titanium disulfide (I4$_{1}$/amd), phosphorus substitutional on sulfur (PS), 1/32 substitution by DFT-r2SCAN → substitution energy 2.4 eV
Ag$_{3}$CuIn$_{4}$Te$_{8}$ (Cm) by DFT-HSE06 (remark: doubtful: it includes the strain energy of another functional's geometry) → mixing enthalpy with respect to Pmn21 AgInTe$_{2}$ and Pmn21 CuInTe$_{2}$ 2.103 meV per atom
YSeO3F (P21/m), (010) surface, 7.0 Å film by rev-vdW-DF2 (remark: doubtful: it includes the strain energy of another functional's geometry) → surface formation energy 0.5 J m-2
Mg$_{2}$N$_{4}$SiSn (I$\bar{4}$2m) by vdW-DF-cx → formation energy from the elements -0.8 eV atom⁻¹
AgSn$_{4}$ (P4/nbm), (101) surface plane, thickness t = 6.6 Å by DFT (LDA) (remark: doubtful) → DOS within ~0.2 eV of E$_{F}$ 0.360 states/eV per atom
Hf3Pt2Se10 (C2/m) by vdW-DF-C09 → calculated band-gap energy 0.5 eV
TeO3 (R-3c) by QSGW → calculated max. energy gap near E$_{F}$ 4.340 eV, calculated HOMO-LUMO gap 4.340 eV; vs experimental value: band gap = 3.1 eV (reanalysis of a published diffuse reflectance spectrum)
IrPd$_{8}$ (I4/mmm), (001) surface plane, thickness t = 7.7 Å by DFT-PBEsol → DOS within ~0.2 eV of E$_{F}$ 1.977 states/eV per atom
Ba$_{3}$O$_{6}$Zr$_{2}$ (I4/mmm), neutral oxygen self-interstitial ($\mathrm{O_{i}}$), supercell size: 33 atoms by rSCAN (remark: doubtful: the average over energy may be far from the value at the Fermi level itself, and can even change the other way) → DOS within ~0.4 eV of E$_{F}$ 0.148 states/eV per atom
lithium hexafluorostannate (P4$_{2}$/mnm), (001) surface plane, thickness t = 9.2 Å by DFT-PBEsol → calculated lowest direct band-gap energy E$_{dir}$ 5.330 eV
AlAu$_{2}$BaGa (I$\bar{4}$m2), (100) surface plane, thickness t = 6.7 Å by r2SCAN+D3(BJ)-ATM+SOC (remark: doubtful) → work function 3.3 eV
CoCu$_{4}$Ni (P3m1), (11$\bar{2}$0) surface plane, thickness t = 6.2 Å by DFT-r2SCAN → DOS within ~0.2 eV of E$_{F}$ 0.540 states/eV per atom, electron spin polarization in an energy window around E$_{F}$ -42.76 %, maximum site-projected spin moment 2.060 μB
GeHg$_{2}$P$_{4}$Si (I$\bar{4}$), carbon substitutional on phosphorus (CP), 1/20 substitution by DFT-r2SCAN → calculated max. energy gap near E$_{F}$ 1.025 eV, calculated HOMO-LUMO gap 0.000 eV
CoMnS$_{2}$ (P$\bar{4}$m2), sheet, 1L by rev-vdW-DF2 → formation energy from the elements -0.6 eV atom⁻¹
SrSi2-type barium disilicide, neutral missing silicon atom (VSi), 48-atom supercell, Ba-rich conditions by MS1 (remark: doubtful: it includes the strain energy of another functional's geometry) → energy of formation 0.6 eV
tetragonal lead titanate (P4mm), cadmium substitutional on titanium (CdTi), 1/8 substitution by DFT-r2SCAN → lattice parameter a 3.822 Å, c-axis length 4.704 Å, average bond length at the dopant site (5 nearest neighbors) 2.213 Å, ΔV$_{atom}$/V$_{atom}$ 3.752 %
CuGe$_{2}$Mg$_{2}$Ni, (010) film, thickness ≈ 12 Å, indexed as {001} in the underlying tetragonal cell, Zn substituted for the outermost Mg by DFT-r2SCAN → DOS within ~0.2 eV of E$_{F}$ 0.451 states/eV per atom
Al$_{2}$Ru$_{5}$Ta$_{2}$Ti (P4/mmm) by SevenNet-0 (machine-learned potential) → formation energy from the elements -0.7 eV atom⁻¹
F$_{6}$Ge$_{2}$Pb (C2/m), (010) surface plane, thickness t = 13.9 Å by DFT-r2SCAN → ⟨d$_{NN}$⟩ 1.926 Å, slab thickness between the outermost nuclei 11.67 Å, minimum interatomic distance 1.846 Å
Se$_{2}$Te (C2) by HSE06+D3(BJ) → calculated max. energy gap near E$_{F}$ 1.034 eV, calculated HOMO-LUMO gap 1.034 eV
Ba4Nb2O9 (P63/m) by DFT-PBEsol → formation energy from the elements -3.0 eV atom⁻¹
In$_{2}$LaPd$_{4}$ (I4/mmm), (101) surface plane, thickness t = 13.1 Å by DFT-r2SCAN → surface formation energy 1.1 J m-2
C$_{5}$Ti$_{3}$V$_{2}$ (C2/m) by DFT-r2SCAN → volume per atom 10 Å³/atom
FeSe$_{2}$Tl (C2/m), (100) surface plane, thickness t = 10.3 Å by HISS (remark: not the ground state; doubtful) → calculated band-gap energy 0.7 eV; vs experimental value: bulk FeSe2Tl (C2/m): band gap = 0.68 eV (electrical conductivity vs temperature)